Computed values

Within PET-OMat-S (machine-learned potential), Cd3SnS2Te2 in P4/mmm is found to have an atomic volume of 26.2 A^3/atom.

In the lab, unstrained Li (R-3m) shows a volume of 21.06 Å³/atom (20 K, diffraction). Within BLYP, Sm-type metallic lithium (-1% uniaxial deformation along [0001]) is found to have an atomic volume of 19.4 A^3/atom.